Calculated properties

Pb$_2$Si$_3$C$_2$Ge$_3$ (R3m, #160) by DFT (PBE) => V/N 20.3 Å³ per atom
HfZrNb$_2$O$_8$ (P2/m, #10), [010] axis strained uniaxially by +1.5% by DFT (PBE) (remark: doubtful: the average over energy may be far from the value at the Fermi level itself, and can even change the other way) => DOS within ~0.4 eV of E$_F$ 0.637 states/eV per atom
α-ferrous sulfate (Cmcm, #63), [100] axis strained uniaxially by -2.4% by LDA+U => net magnetization 0.67 μB/atom
MgCo$_6$Ge$_6$ (P6/mmm, #191), biaxially strained by -1.5% in the (0001) plane by DFT (PBEsol) => V/N 12.4 Å³ per atom [experiment: unstrained MgCo6Ge6 (P6/mmm): volume = 13.27 Å³/atom (diffraction)]